Calculated properties

1. Mg3N [No. 167]: PBEsol cell volume per atom 18.1 Å³/atom
2. cuprite (Cu2O): r²SCAN+U E_f -0.57 eV per atom [experiment: formation enthalpy = -168.6 kJ/mol, or -0.5825 eV/atom (cuprite, 298 K)]
3. Ba5Hg2C [No. 139]: r2SCAN E_f -0.08 eV per atom
4. TlCu3O2 [No. 12]: r²SCAN+U E_f -0.58 eV per atom
5. Ni3TeO6 [Ia-3]: HSE06 calculated minimum direct band gap 3.15 eV [experiment: Ni3TeO6 (R3): optical gap = 2.6 eV (roughly, the onset of strong interband transitions, at 4.2 and 300 K, from optical transmittance, on a single crystal)]
6. ThOTe [P4/nmm]: r²SCAN+rVV10 mass density 9.58 g cm⁻³, signed distance to the hull of all other phases (positive above) -97 meV per atom, cohesive energy (E_coh) 6.84 eV per atom [experiment: density = 9.72 g/cm³ (PbFCl type, X-ray density, X-ray diffraction)]
7. CaMnGe [P4/nmm]: r2SCAN mass density 4.34 g cm⁻³, signed distance to the hull of all other phases (positive above) -94 meV per atom, cohesive energy (E_coh) 3.69 eV per atom
8. TlSbS2 [No. 15]: r2SCAN net magnetization 0.00 μ_B/atom
9. rutile HfO2: HSE06 calculated band-gap energy 5.63 eV [experiment: HfO2 (P21/c): band gap = 5.9 eV]
10. Mo2O3 [No. 60], temperature: 300: HSE06 relative weight of four-phonon processes in the scattering of heat-conducting phonons at room temperature with the HSE06 hybrid functional 2 %, Λ_50 at room temperature (phonon BTE, HSE06) 27.9 nm
11. ZrTa3NbN6 [No. 182]: r2SCAN K_0 288 GPa
12. Na2MgSn [No. 194]: r²SCAN+rVV10 net magnetization 0.00 μ_B/atom
13. CaCo2MnO6 [Cm]: r2SCAN (remark: the magnetic order is undecided) net magnetization 0.30 μ_B/atom
14. SbSe [No. 64]: r²SCAN+rVV10 signed distance to the hull of all other phases (positive above) 5 meV per atom
15. In6S7 [No. 59]: r2SCAN cell volume per atom 32.3 Å³/atom [experiment: In6S7 (P21/m): volume = 22.86 Å³/atom (diffraction)]
16. Ca6CuSn2N(111) slab [No. 225]: r2SCAN ionization potential 3.61 eV
17. TlIn3F6(100) slab [No. 123]: r²SCAN+rVV10 (remark: perhaps lowered by a distortion) specific surface energy 0.15 J m-2
18. MgIn6As4Se4 [No. 216]: r²SCAN+rVV10 K_0 47 GPa
19. IrTa3O9 [P6322]: r2SCAN net magnetization 0.00 μ_B/atom
20. NaAl(CN2)2 [Pnnm], (101) surface: r2SCAN specific surface energy 0.43 J m-2
21. KAuAl2Te4 [No. 142]: r2SCAN mass density 4.82 g cm⁻³, signed distance to the hull of all other phases (positive above) 77 meV per atom, cohesive energy (E_coh) 3.17 eV per atom
22. monoclinic NbTe2 [No. 12]: G₀W₀@r²SCAN G0W0 quasiparticle lifetime of electrons 2 eV above the Fermi level 5.6 fs, electron λ_inel (2 eV, G₀W₀) 1.1 nm, electron λ_inel (5 eV, G₀W₀) 1.1 nm, G0W0 hole lifetime at 2 eV 5.6 fs, inelastic mean free path (IMFP) of 2 eV holes from G₀W₀ 1.8 nm
23. Mg2Al2B6O [R-3m]: r2SCAN net magnetization 0.00 μ_B/atom
24. As2Te2Se [No. 14]: r²SCAN+rVV10 shear modulus μ 15 GPa, modulus of elasticity in tension 35 GPa